Computed values

When Cs3HgI5 [Pbca] is calculated with r²SCAN+rVV10 (remark: without LO-TO splitting), the highest optical phonon frequency at Γ is 144 cm-1.
When magnesite (MgCO3) [R-3c] is calculated with r²SCAN (remark: without LO-TO splitting), the highest optical phonon frequency at Γ is 1458 cm-1. In the lab, it shows a highest zone-centre phonon of 1446 cm⁻¹ (single crystal, Raman).